{"compound": "Nb₂FeIr₃", "space_group": "Cmmm, No. 65", "method": "DFT (r2SCAN)", "polycrystalline longitudinal sound velocity [km/s]": 5.348, "polycrystalline shear wave velocity [km/s]": 2.894, "ΘD (elastic) [K]": 390.8}
{"compound": "LiVPtZn", "space_group": "F-43m, No. 216", "system": "lattice parameters set to LiNbPtZn values", "method": "DFT (LDA)", "polycrystalline longitudinal sound velocity [km/s]": 4.457, "polycrystalline shear wave velocity [km/s]": 2.481, "ΘD (elastic) [K]": 342.2}
{"compound": "A15 Nb", "method": "SevenNet-l3i5 (machine-learned potential)", "polycrystalline longitudinal sound velocity [km/s]": 4.651, "polycrystalline shear wave velocity [km/s]": 1.325, "ΘD (elastic) [K]": 169.2, "observed": "Nb (Im-3m): longitudinal speed of sound = 5068 m/s, or 5.068 km/s (293 K), transverse speed of sound = 2.11 km/s (ultrasonic); Nb (phase not stated): Debye temperature = 275 K (low temperature limit)"}
{"compound": "TiIrGe", "space_group": "P-6m2", "method": "HISS", "polycrystalline longitudinal sound velocity [km/s]": 5.493, "polycrystalline shear wave velocity [km/s]": 2.798, "ΘD (elastic) [K]": 381.9, "observed": "TiIrGe (Pnma): Debye temperature = 399 K (polycrystal, calorimetric, T^3 term of low-temperature specific heat)"}
{"compound": "B20 FeSi", "method": "PET-OMAD-S (machine-learned potential)", "polycrystalline longitudinal sound velocity [km/s]": 7.667, "polycrystalline shear wave velocity [km/s]": 4.424, "ΘD (elastic) [K]": 664.4, "observed": "Debye temperature = 690 K (from elastic constants, ultrasonic elastic constants)"}
{"compound": "MnRhCoSi", "space_group": "F-43m", "method": "MACE-MPA-0 (machine-learned potential)", "polycrystalline longitudinal sound velocity [km/s]": 6.034, "polycrystalline shear wave velocity [km/s]": 2.903, "ΘD (elastic) [K]": 419.9}
{"compound": "Sc₂RhCu", "space_group": "Fm-3m, No. 225", "method": "PET-OMAD-S (machine-learned potential)", "polycrystalline longitudinal sound velocity [km/s]": 5.082, "polycrystalline shear wave velocity [km/s]": 2.482, "ΘD (elastic) [K]": 327.2}
{"compound": "As₂Ir₂O₇", "space_group": "Fd-3m, No. 227", "method": "MACE-MPA-0 (machine-learned potential)", "polycrystalline longitudinal sound velocity [km/s]": 5.639, "polycrystalline shear wave velocity [km/s]": 2.963, "ΘD (elastic) [K]": 439.4}
{"compound": "Mn₂IrNi₃Ga₂", "space_group": "P-4m2, No. 115", "method": "DFT-PBEsol", "polycrystalline longitudinal sound velocity [km/s]": 5.250, "polycrystalline shear wave velocity [km/s]": 2.630, "ΘD (elastic) [K]": 382.1}
{"compound": "ordered Ta₀.₆₂₅Nb₀.₃₇₅", "space_group": "Im-3m, No. 229", "method": "PET-OMat-S (machine-learned potential)", "polycrystalline longitudinal sound velocity [km/s]": 3.956, "polycrystalline shear wave velocity [km/s]": 1.329, "ΘD (elastic) [K]": 170.8}
{"compound": "Ti₃GeO", "space_group": "Pm-3m, No. 221", "system": "lattice parameters set to Ti₃PbO values", "method": "hybrid DFT (HSE06)", "remark": "doubtful", "polycrystalline longitudinal sound velocity [km/s]": 5.106, "polycrystalline shear wave velocity [km/s]": 3.851, "ΘD (elastic) [K]": 493.2}
{"compound": "Sc₃AlO", "space_group": "Pm-3m, No. 221", "method": "MACE-MPA-0 (machine-learned potential)", "polycrystalline longitudinal sound velocity [km/s]": 7.095, "polycrystalline shear wave velocity [km/s]": 4.269, "ΘD (elastic) [K]": 546.8}